First-principles data

## Ti3In2 [R-3m, no. 166]
WC results
formation energy per atom: -0.15 eV atom⁻¹

## AlB2-type zirconium diboride [P6/mmm, no. 191], uniaxial [1-100] strain of -0.8%
r2SCAN results
DOS near EF (about ±0.2 eV): 0.096 states/eV per atom
E(ε) − E(0): 1.123 meV atom⁻¹
applied uniaxial stress (σ > 0 for tension): -4.463 GPa

## Sr2ScNbO6 [Fm-3m, no. 225]
LDA results
remark: doubtful
hole eff. mass (directional harmonic avg.): 1.282 m_0

## Pt2AgZn [P4/mmm, no. 123]
PET-OMat-S (machine-learned potential) results
modulus of rigidity (Hill average): 47.21 GPa
VRH-averaged elastic modulus E: 128.9 GPa
second-order elastic constant C11: 249.3 GPa
second-order elastic constant C12: 90.80 GPa
second-order elastic constant C13: 143.6 GPa
second-order elastic constant C33: 184.6 GPa

## Rb2Ca2SbBi [P4mm, no. 99], uniaxial [100] strain of -3%
r2SCAN results
remark: without LO-TO splitting
top zone-centre optical mode: 202 cm-1

## Ti4Cu3Hg [I4/mmm, no. 139]
PBEsol+SOC results
DOS near EF (about ±0.2 eV): 1.206 states/eV per atom

## Sc4Se3SCl4 [Fmm2], +1% biaxial strain in the (001) plane
DD-RSH-CAM results
calculated minimum vertical band gap: 3.353 eV

## PtPbBiO6 [P312, no. 149]
r2SCAN results
lattice constant a: 5.447 Å
c: 4.886 Å
calculated density: 9.355 g/cm³
mean NN distance: 2.052 Å
minimum first-shell distance around O: 1.991 Å
largest O–ligand distance in the first coordination shell: 2.139 Å

## magnesium molybdate (MgMoO4) [I4_1/amd, no. 141]
PET-OMat-S (machine-learned potential) results
mean atomic volume: 12.9 Å³/atom
measured: MgMoO4 (C2/m): volume = 13.23 Å³/atom (293 K, diffraction)

## Ti3Ru2Ga [P4/mmm]
MS-B86bl results
mean atomic volume: 14.9 Å³/atom

## delafossite YCuO2 [R-3m, no. 166]
PET-MAD-S 1.6+D3(BJ) (machine-learned potential) results
mean atomic volume: 15.2 Å³/atom

## Ga2AlB3N2As4 [Cm, no. 8]
PBEsol results
remark: without LO-TO splitting
top zone-centre optical mode: 920 cm-1

## YTiPdCu [F-43m, no. 216]
SevenNet-0 (machine-learned potential) results
formation energy per atom: -0.33 eV atom⁻¹

## Hf6NiGa2 [P-62m, no. 189]
HSE12s results
DOS near EF (about ±0.2 eV): 0.689 states/eV per atom

## TaSe2 [R-3m]
LDA results
mean atomic volume: 20.9 Å³/atom
measured: TaSe2 (P63/mmc): volume = 21.75 Å³/atom (diffraction)

## zinc tungstate (ZnWO4) [C2/c, no. 15]
rVV10 results
calculated band gap: 3.07 eV